Simulation summary

| compound | space group | system | theory | remark | result | experiment |
|---|---|---|---|---|---|---|
| MnSe4SiTl2 | I-42m | - | PBEsol | not the ground state | net spin moment 0.62 μB/atom | - |
| Pt2S6Zr | C2/m | - | vdW-DF3-opt2 | doubtful: it includes the strain energy of another functional's geometry | enthalpy of formation -0.86 eV/atom | - |
| Cr2Ti | Fd-3m | vanadium substituting for chromium, 1-in-16 replacement | r²SCAN+rVV10 | - | density of states within about 0.4 eV of the Fermi energy 0.618 states/eV per atom | - |
| CoHfNiSi3 | R3m | Pt(Ni), 1-in-4 replacement | HSE06 | doubtful: the average over energy may be far from the value at the Fermi level itself, and can even change the other way | density of states within about 0.4 eV of the Fermi energy 0.206 states/eV per atom | - |
| GaLaRh | P4/nmm | (100) surface, thickness t = 10.7 Å | mBEEF | - | WF 3.31 eV | - |
| P4Ru6Y | P-6m2 | neutral V(P) (6-fold site), 33 atoms per supercell | r²SCAN | - | average displacement of first-nearest-neighbor atoms away from the defect site -0.003 angstrom; largest host-atom relaxation distance 0.061 angstrom | - |
| strontium stannate (SrSnO3) | R-3c | Sb(Sn), 1-in-8 replacement | HSE06 | doubtful: it includes the strain energy of another functional's geometry | energy of substitution 1.68 eV | - |
| B2CaIr2 | Fddd | - | LDA | doubtful: it includes the strain energy of another functional's geometry | enthalpy of formation -0.66 eV/atom | - |
| Co4Cu | R-3m | (0001) surface, 10.1 Å film | LDA | - | WF 5.21 eV | - |
| As6LaY5 | C2/m | - | r²SCAN | - | mean atomic volume 25.6 Å^3/atom | - |
| Rh3Sc | Pm-3m | (311) surface, thickness t = 3.5 Å | HSE06 | - | density of states within about 0.2 eV of the Fermi energy 0.590 states/eV per atom | - |
| α-zinc orthovanadate | - | - | HSE06 | - | calculated largest gap near EF 4.327 eV; calculated highest occupied to lowest unoccupied eigenvalue gap 4.327 eV | band gap 2.96 eV (powder, UV-vis absorption edge with integrating sphere) |
| AlGa2N4Sc | Amm2 | neutral V(Al), 32 atoms per supercell | r²SCAN | - | total spin moment ms of the cell 3 Bohr magnetons; max. atomic spin moment ms 0.608 Bohr magnetons | - |
| strontium yttrium oxide (SrY2O4) | Fd-3m | - | LDA | - | enthalpy of formation -3.69 eV/atom | - |
| Co4GaMn3 | I4/mmm | (100) surface, thickness t = 6.0 Å | r²SCAN+rVV10 | - | density of states within about 0.2 eV of the Fermi energy 0.585 states/eV per atom; spin polarisation of the electronic states near the Fermi level -16.14 %; max. atomic spin moment ms 3.615 Bohr magnetons | - |
| Hf2NbTe8Ti | P1 | Se(Te) (site 8 of 8), 1-in-16 replacement | rev-vdW-DF2 | - | energy of substitution -0.69 eV | - |
| La2NTe | P4/nmm | (100) surface, thickness t = 9.4 Å | WC | - | calculated Eg 0.00 eV | - |
| Ca2Cu2Sr | P4/mbm | - | r²SCAN+D4 | - | density of states within about 0.4 eV of the Fermi energy 0.677 states/eV per atom | - |
| In3Pd13 | Amm2 | - | HISS | - | density of states within about 0.4 eV of the Fermi energy 0.392 states/eV per atom | - |
| AgAuZr4 | P4/mmm | (110) surface, thickness t = 4.6 Å | r²SCAN | - | specific surface energy 1.71 J/m^2 | - |
| Cu2HfIn | - | (110)-oriented film, ca. 9 Å thick, outermost copper exchanged for nickel | PBEsol | - | WF 4.20 eV | - |
| CoCuSi | P-62m | - | PBEsol | - | mean atomic volume 11.3 Å^3/atom | - |
| AlGa3In4P8 | Pm | neutral V(Ga) (site 2 of 3), 32 atoms per supercell | HSE06 | doubtful | calculated largest gap near EF 1.385 eV; total spin moment ms of the cell 0.499 Bohr magnetons; max. atomic spin moment ms 0.100 Bohr magnetons | - |
| Al3CoIrNiZr3 | P3 | neutral Ir(Zr), 27-atom cell, μi = μi(pure element) | r²SCAN+SOC | doubtful: it includes the strain energy of another functional's geometry | ΔEf 1.55 eV | - |